Pb3O4 (P42/mbc) was studied in r2SCAN+rVV10, where its atomic volume equals 18.3 Å³ per atom. As measured, it has a volume of 18.20 Å³/atom (293 K, diffraction).
Within vdW-DF-cx, 1T-titanium disulfide is found to have an atomic volume of 18.3 Å³ per atom. In experiments on it, the volume is 19.14 Å³/atom (diffraction).
D019 lanthanum trialuminide was studied in r2SCAN+D3, where its atomic volume equals 22.0 Å³ per atom.
Within r²SCAN, Na2CdSnS4 (C2) is found to have an atomic volume of 26.6 Å³ per atom.
Within HSE06, beryllium hexaaluminate (BeAl6O10) (P21/c) is found to have an atomic volume of 8.6 Å³ per atom.
MnP-type IrSi (Pnma) was studied in BLYP, where its atomic volume equals 15.4 Å³ per atom. In the lab, it shows a volume of 13.99 Å³/atom (diffraction).
monoclinic TlGaSe2 (C2/c) was studied in LAK, where its atomic volume equals 30.4 Å³ per atom. In the lab, it shows a volume of 28.00 Å³/atom (diffraction).
CaC2 (I4/mmm) was studied in BLYP, where its atomic volume equals 16.8 Å³ per atom. In the lab, CaC2 (P-1) shows a volume of 16.32 Å³/atom (diffraction).
Within optB88-vdW, dreyerite (BVO) is found to have an atomic volume of 14.6 Å³ per atom. When BiVO4 (I41/amd) is measured, the volume is 14.63 Å³/atom (diffraction).
Within PBE+U, TiNiSb (F-43m) is found to have an atomic volume of 17.6 Å³ per atom. When it is measured, the volume is 16.87 Å³/atom (diffraction).
Within LDA, hexagonal nickel(II) sulfide is found to have an atomic volume of 12.4 Å³ per atom. Experiment gives it a volume of 13.71 Å³/atom (300 K, diffraction).
Within MS2, A15 V3Ir (Pm-3n) is found to have an atomic volume of 13.3 Å³ per atom. When it is measured, the volume is 13.70 Å³/atom (diffraction).
chalcopyrite zinc germanium arsenide was studied in LAK, where its atomic volume equals 23.8 Å³ per atom. Measurements on ZnGeAs2 (I-42d) find a volume of 22.40 Å³/atom (diffraction).
Within r²SCAN, Cu6Sn5 (C2/c) is found to have an atomic volume of 17.7 Å³ per atom. In the lab, it shows a volume of 17.78 Å³/atom (diffraction).
L12 ErPt3 was studied in MACE-MPA-0 (a learned potential that was trained on PBE), at its own relaxed structure and not DFT's, where its atomic volume equals 17.6 Å³ per atom. Experimentally, ErPt3 (Pm-3m) has a volume of 16.63 Å³/atom (diffraction).
body-centered cubic barium was studied in PBE, where its atomic volume equals 63.2 Å³ per atom. When it is measured, the volume is 62.50 Å³/atom (5 K, diffraction).
dimorphite (As4S3) (Pnma) was studied in rVV10, where its atomic volume equals 26.3 Å³ per atom. As measured, it has a volume of 26.08 Å³/atom (diffraction).
CsCl-type cesium auride (Pm-3m) was studied in revPBE, where its atomic volume equals 47.3 Å³ per atom. In the lab, it shows a volume of 38.60 Å³/atom (293 K, diffraction).
Within r2SCAN+D3, zero-dimensional perovskite tetracesium lead hexabromide is found to have an atomic volume of 42.5 Å³ per atom. As measured, it has a volume of 42.74 Å³/atom (293 K, diffraction).
Ag2CrO4 (Pnma) was studied in optB88-vdW, where its atomic volume equals 13.9 Å³ per atom. Experimentally, Ag2CrO4 (Pnma) has a volume of 13.99 Å³/atom (diffraction).
EuF3 (Pnma) was studied in r2SCAN0, where its atomic volume equals 12.6 Å³ per atom. As measured, EuF3 (Pnma) has a volume of 12.74 Å³/atom (diffraction).
Within rVV10, La3CuO2S3 (Pnma) is found to have an atomic volume of 19.8 Å³ per atom. Measurements on La3CuO2S3 (Pnma) find a volume of 19.20 Å³/atom (diffraction).
Cd4As2I3 (Pa-3) was studied in r2SCAN0, where its atomic volume equals 31.2 Å³ per atom. When it is measured, the volume is 30.46 Å³/atom (diffraction).
Within optB88-vdW, AgBiP2Se6 (R-3) is found to have an atomic volume of 26.1 Å³ per atom. Experimentally, AgBiP2Se6 (R-3) has a volume of 25.30 Å³/atom (293 K, diffraction).
Ni2MnGa (Fm-3m) was studied in r2SCAN+D3, where its atomic volume equals 11.8 Å³ per atom.
Within MS2, TlAsS2 (P21/c) is found to have an atomic volume of 26.4 Å³ per atom. Experimentally, it has a volume of 25.65 Å³/atom (diffraction).
calcite-type magnesium carbonate was studied in r2SCAN+D3, where its atomic volume equals 9.2 Å³ per atom. Measurements on it find a volume of 9.32 Å³/atom (diffraction).
Within HSE06, diaspore (AlO(OH)) (Pnma) is found to have an atomic volume of 7.3 Å³ per atom. When it is measured, the volume is 7.38 Å³/atom (diffraction).
Within vdW-DF3-opt2, SmPd2Al3 (P6/mmm) is found to have an atomic volume of 17.8 Å³ per atom. As measured, it has a volume of 17.76 Å³/atom (diffraction).
Within r²SCAN, B11 ZrAg is found to have an atomic volume of 20.0 Å³ per atom. Experimentally, it has a volume of 19.85 Å³/atom (diffraction).
YNiSi3 (Cmmm) was studied in revPBE, where its atomic volume equals 16.7 Å³ per atom. Measurements on YNiSi3 (Amm2) find a volume of 16.59 Å³/atom (diffraction).
gadolinium arsenide (GdAs) (Fm-3m) was studied in B3LYP, where its atomic volume equals 26.5 Å³ per atom. In experiments on GdAs (Fm-3m), the volume is 25.08 Å³/atom (diffraction).